Calculated properties

## orthorhombic BaCu2P4 (Cmce, No. 64)
r2SCAN results
D_calc: 4.87 g/cm3
E_compound − E_competing phases: 35 meV atom⁻¹
cohesive energy: 3.89 eV atom⁻¹
Fermi-level density of states: 0.10 per eV per atom

## tetragonal LiO2Yb (I4_1/amd, No. 141)
r2SCAN results
maximum on-site magnetic moment: 0.93 Bohr magnetons
observed: ordered moment = 1.26 μB (for Yb, at 0.27 K, by neutron diffraction, on a polycrystal)

## tetragonal LuO4RbTi (P4/nmm, No. 129)
PBE results
enthalpy of formation: -2.92 eV atom⁻¹

## orthorhombic F2O5Si3 (Ama2, No. 40), start: r²SCAN
G0W0@r2SCAN results
smallest direct quasiparticle gap from G0W0 on top of r2SCAN: 10.75 eV
Eg,dir − Eg (G0W0 on r2SCAN): 0.18 eV

## LaNiIr4 (P-6m2)
r2SCAN results
enthalpy of formation: -0.41 eV atom⁻¹

## MnVI4 (Imma)
r2SCAN+rVV10 results
D_calc: 5.23 g/cm3
cohesive energy: 3.20 eV atom⁻¹

## monoclinic FeK2O5V (C2, No. 5)
r2SCAN+U results
calculated VBM–CBM gap: 2.93 eV

## matlockite-type BiBrO
HSE06 results
calculated smallest direct gap: 3.28 eV
observed: smallest direct gap = 3.0 eV (293 K, optical absorption)

## trigonal InNOZn (P3m1, No. 156)
r2SCAN results
net magnetization: 0.00 μB/atom

## Ba3Sr2Fe3O12 (R3)
the learned potential PET-OMATPES, at its own relaxed structure and not DFT's results
MLIP-relaxed volume: 14.12 A^3/atom
E_f (MLIP energies, MLIP-relaxed geometries): -2.343 eV atom⁻¹
ΔE_MLIP vs. competing phases (all phases MLIP-relaxed): -12 meV atom⁻¹

## orthorhombic CaO3Ru (Pnma, No. 62)
r2SCAN results
net magnetization: 0.40 μB/atom

## rhombohedral I3Lu (R-3, No. 148)
DD-r2SCANH with spin-orbit coupling results
calculated VBM–CBM gap: 4.58 eV
observed: band gap = 4.2 eV